hybrid DFT (HSE06) gives GeSiO<sub>4</sub> in F-43m a calculated E<sub>g</sub>^dir of 6.238 eV.

DFT (PBEsol) gives Pt<sub>3</sub>CoGeSi<sub>3</sub> in Pm (-1.5% (001) biaxial strain, out-of-plane dimension fixed) an electronic density of states near the Fermi level (within about 0.2 eV) of 0.270 states/eV per atom, a strain energy per atom of 9.686 meV per atom and an average of the two in-plane principal stresses (tension taken as positive) of -7.376 GPa.

GFN1-xTB (tight binding) predicts that rocksalt PbTe has an atomic volume of 30.1 Å³/atom. Experimentally, it has a volume of 33.36 Å³/atom (120 K, diffraction).

hybrid DFT (HSE06) gives a 2D form of VSeTe (lattice fixed to that of MoSeTe) a maximum spin magnetic moment on a single atom of 1.353 Bohr magnetons.

DFT (r2SCAN) predicts that YMnSi in P4/nmm has a magnetization M of 0.66 μB/atom.

HSE06@PBE gives 1T-SnSe2 in P-3m1 (+2% uniaxial strain along [1-100], other dimensions held) a calculated E<sub>g</sub>^dir of 1.271 eV. As measured, unstrained SnSe2 (CdI2 type (C6), P-3m1) has a smallest direct gap of 1.62 eV (direct transition, optical absorption).

DFT (PBE) predicts that InGa<sub>3</sub>Sb<sub>4</sub> in P-43m (-1.5% biaxial strain parallel to (111)) has an atomic volume of 30.8 Å³/atom.

DFT (PBEsol) gives HfGe<sub>4</sub>SiN<sub>8</sub> in C2/m (-2.25% strain applied along the [001] axis) an atomic volume of 10.2 Å³/atom.

DFT (PBE) gives orthorhombic La<sub>2</sub>Ti<sub>2</sub>O<sub>7</sub> in Cmc2<sub>1</sub> (-0.75% biaxial strain parallel to (001)) a strain energy per atom of 0.956 meV per atom and an average of the two in-plane principal stresses (tension taken as positive) of -1.481 GPa.

PET-OMat-S (machine-learned potential) gives MoTeO<sub>4</sub> in Cmmm (remark: without LO-TO splitting) a highest Γ-point phonon frequency of 615 1/cm.

PBE+D3(BJ) gives GaBNP in P-6m2 (lattice fixed to that of AlBNP) (remark: doubtful: the gap is so narrow that the bands may be crossed or inverted) a calculated energy band gap of 0.12 eV.

DFT (PBEsol) predicts that B2 TiRh in Pm-3m has an atomic volume of 14.6 Å³/atom. In the lab, TiRh (P4/mmm) shows a volume of 14.95 Å³/atom (diffraction).